First-principles data

[MACE-MPA-0 (machine-learned potential)] AgLaCuGa2 [I-4m2] (remark: without LO-TO splitting): highest optical phonon frequency at Γ = 183 cm^-1
[PET-MAD-S 1.6 (machine-learned potential)] Ti2VPd [P4_2/mmc]: ΔH_f = -0.26 eV atom⁻¹
[DFT (LDA)] GaIn2BAs4 [P3m1]: calculated bandgap = 0.00 eV
[MS2] ZrTiPt [P4/nmm]: average DOS within approximately ±0.2 eV of the Fermi level = 0.606 states/eV per atom
[r²SCAN+rVV10] Pd3Cu2 [R-3m], at 8 gigapascals: calculated bandgap = 0.00 eV
[DFT-PBEsol] ordered Mg0.4Zn0.6Se0.8Te0.2 [R3m], -3.6% [1-100] uniaxial strain, lateral dimensions fixed (remark: without LO-TO splitting): highest optical phonon frequency at Γ = 349 cm^-1
[MS-B86bl] K2MgGeSe4 [I-42m]: ΔH_f = -0.98 eV atom⁻¹
[DFT-PBEsol] ordered Sr0.5Ca0.5Rh2Sn2 [Cmmm]: ΔH_f = -0.60 eV atom⁻¹
[mBEEF] Nb5Mo3 [P4/mmm], at 4.5 gigapascals: volume per atom = 16.3 Å^3/atom
[DFT-r2SCAN] InAu2Sb [Pm]: calculated bandgap = 0.00 eV
[r²SCAN+SOC] Sc2SbBi [P63/mmc], at 4 GPa: average DOS within approximately ±0.2 eV of the Fermi level = 0.208 states/eV per atom
[DFT-r2SCAN] In3TePS [P3m1]: electron-phonon resistivity at 300 K = 26.1 uOhm cm
[SevenNet-0 (machine-learned potential)] SrHfF6 [R-3m]: lowest zone-center optical phonon frequency (negative if imaginary) = -25.49 cm^-1
[DFT-r2SCAN] Mg3Sr [Fm-3m]: λ_e-ph = 0.394, electronic mean free path at room temperature = 7.786 nm
[PET-MAD-S 1.6 (machine-learned potential)] La2Zr2BiPb [Imma]: isotropic shear modulus μ (Hill approximation) = 27.46 GPa, isotropic Young's modulus in the Voigt–Reuss–Hill (VRH) scheme = 71.35 GPa, largest normal-mode wavenumber at the simulation cell's Brillouin-zone center = 177.1 cm^-1, E_mix (ref. LaZrBi and LaZrPb, both P4/nmm) = -2.589 meV atom⁻¹, Poisson's ratio (Hill) = 0.299, longitudinal sound speed in the polycrystalline material = 3.413 km/s
[DFT-PBEsol] Be4Se3O [P-43m], -2% uniaxial strain parallel to [110]: lowest zone-center optical phonon frequency (negative if imaginary) = 141.3 cm^-1, direction-averaged optical dielectric constant = 6.229, zero-frequency electronic refractive index (directional average) = 2.496
[SOGGA] Cu4Sb [I4/m] (remark: without LO-TO splitting): highest optical phonon frequency at Γ = 199 cm^-1
[HSE06+D3(BJ)] ScBr2Cl [P1]: ΔH_f = -2.25 eV atom⁻¹
[DFT (LDA)] alpha-ThSi2-type LaGe2 [I41/amd], +1% uniaxial strain along [001] (remark: doubtful): average DOS within approximately ±0.2 eV of the Fermi level = 0.391 states/eV per atom
[GW (G0W0@PBE)] fluorite-type strontium chloride: calculated direct band gap = 8.019 eV [measured: band gap = 7.5 eV (Cl K and L2)]
[DFT-HSE06] ZnGa2 [Fm-3m]: ΔH_f = 0.05 eV atom⁻¹
[BLYP] Sc2HfIr2 [P-3m1], +0.75% uniaxial strain parallel to [11-20]: average DOS within approximately ±0.2 eV of the Fermi level = 0.617 states/eV per atom, strain energy per atom = 0.404 meV atom⁻¹, uniaxial stress σ (positive in tension) = 0.834 GPa
[r²SCAN+SOC] InAl2NAs2 [Cm]: volume per atom = 19.3 Å^3/atom
[DFT (LDA)] Y3C2 [R-3m]: ΔH_f = -0.34 eV atom⁻¹